Computed values

Within DFT-r2SCAN, ordered Ta0.5Nb0.5P (P3m1) (remark: doubtful) is found to have a DOS within ~0.2 eV of EF of 0.409 states/eV per atom. Within DFT-HSE06, TiO2 (P3221) is found to have a calculated min. direct gap of 5.080 eV. In the lab, TiO2 (anatase, I41/amd) shows a smallest direct gap of 3.98 eV (experiment quoted from earlier work).